Computed values

vdW-DF-cx predicts that a neutral Ge-on-Si antisite (site 6 of 8) in SnGeSi8 (space group P1) (30-atom cell, from the pure elements) (remark: doubtful: it includes the strain energy of another functional's geometry) has a defect formation energy of 0.07 eV. N12 predicts that Mg<sub>4</sub>CdHgZn<sub>2</sub>Se<sub>8</sub> (space group Pm, no. 6) has a hole mass (harmonic mean over directions) of 0.331 m_e. rVV10 predicts that the point defect P<sub>Se</sub> (site 2 of 2) in niobium diselenide (NbSe<sub>2</sub>) (space group P6<sub>3</sub>/mmc, no. 194) (1 in 32) has a substitution energy of 1.17 eV. PBEsol gives the point defect W<sub>Mo</sub> (next to 6 Se) in a sheet of NbMo<sub>2</sub>Se<sub>4</sub>Te<sub>2</sub> (1 in 6) (remark: doubtful: the cells may differ in a second way, such as a distortion that only some of them made, so their differences needn't come from the stated change) a work function of 5.08 eV. OFR2 predicts that Zr<sub>4</sub>AlN<sub>2</sub> (space group Cmcm, no. 63) (remark: doubtful: it includes the strain energy of another functional's geometry) has an energy of formation of -1.31 eV per atom. HSE06 gives CaLaCuTe<sub>3</sub> (space group P2<sub>1</sub>/m, no. 11) a theoretical band gap of 1.14 eV. SevenNet-0 (machine-learned potential) gives SrRh<sub>2</sub>SiAs(100) (space group I4mm, no. 107) (6.2 Å film) a surface energy of 0.99 J/m². r2SCAN predicts that CsCNSe (space group Pnma) has a lattice constant a of 8.229 Å, a lattice constant b of 6.425 Å, a lattice constant c of 8.571 Å, a density of 3.487 g/cm³, a mean distance to the nearest neighbour of 1.841 Å and a shortest distance between two atoms of 1.181 Å. As measured, CsCNSe (Pnma) has a = 8.119, b = 6.339, c = 8.481 Å (single crystal, single-crystal X-ray diffraction, on the paper's own axes). r2SCAN+rVV10 gives the neutral point defect Ti<sub>Mn</sub> in MnB<sub>2</sub>TiO<sub>6</sub> (space group R-3, no. 148) (40-atom cell, from the pure elements) (remark: doubtful: the run may have ended in a false, metastable or unconverged electronic or spin state) a defect formation energy of -1.33 eV. r2SCAN predicts that the (001) surface of Zr5C4N (space group Immm) (16.4 Å film) has a surface energy of 3.48 J/m². r2SCAN predicts that HfRhSi(100) (space group Pnma, no. 62) (12.9 Å film) has a work function of 2.98 eV. PET-MAD-S 1.6 (machine-learned potential) gives BaSr2Ca3 (space group P4/mmm) (remark: doubtful: it relaxed to a cell whose proportions differ from the given one's by over 8%; without LO-TO splitting) a top optical phonon of 134 cm⁻¹. r2SCAN gives Ge<sub>6</sub>SiC(11-20) (space group R3m, no. 160) (9.5 Å film) a surface energy of 0.87 J/m². r2SCAN predicts that AuBi(110) (space group Fm-3m, no. 225) (14.4 Å film) has a work function of 4.46 eV. PBEsol gives the (11-20) surface of Sc2SnN (space group R-3m) (8.2 Å film) a surface energy of 1.61 J/m². r2SCAN+D3(BJ)-ATM gives the neutral point defect V<sub>Pt</sub> (12-fold site) in Pt<sub>5</sub>SnSb (space group P4/mmm, no. 123) (28-atom cell) a density of states within about 0.4 eV of the Fermi level of 0.320 states/eV per atom. r2SCAN gives Mo<sub>2</sub>IrNiGe<sub>2</sub> (space group P-4m2, no. 115) a volume of 14.4 Å³ per atom. optB88-vdW gives the point defect Cu<sub>Fe</sub> in βII-lithium iron silicate (1 in 4) a net spin moment of the cell of 13 μB and a largest spin moment on one atom of 3.662 μB. PBEsol gives NaSO<sub>4</sub>(001) (space group P-1, no. 2) (17.3 Å film) an electron affinity of 3.37 eV. r2SCAN-L predicts that the point defect Ga<sub>Ru</sub> in orthorhombic ruthenium diboride (1 in 8) has a substitution energy of 3.26 eV. PBEsol gives MgCdZnS<sub>3</sub>(10-10) (space group P6<sub>3</sub>mc, no. 186) (10.3 Å film) an electron affinity of 4.33 eV. vdW-DF2 gives the neutral point defect V<sub>F</sub> (site 1 of 4) in barium tetrafluorobromate (BaBr<sub>2</sub>F<sub>8</sub>) (space group I-4, no. 82) (44-atom cell) a net spin moment of the cell of 1 μB and a largest spin moment on one atom of 0.548 μB. HSE06 predicts that Mo<sub>5</sub>Al (space group C2/m, no. 12) has a volume of 15.3 Å³ per atom. vdW-DF predicts that TaWN(11-20) (space group P3m1, no. 156) (4.6 Å film) has a density of states within about 0.2 eV of the Fermi level of 0.885 states/eV per atom.